How well do first-principles methods describe Rb2NaNiF6 (Fm-3m)?

Lattice constant a: calculated: PBE+U 8.527 Å; DFT (r2SCAN) 8.312 Å | experiment: 8.37 Å (powder)